Computed values

According to PET-MAD-S 1.6 (machine-learned potential), η2-AlCu (C2/m) has a V/N of 13.7 Å³/atom. As measured, it has a volume of 14.03 Å³/atom (diffraction).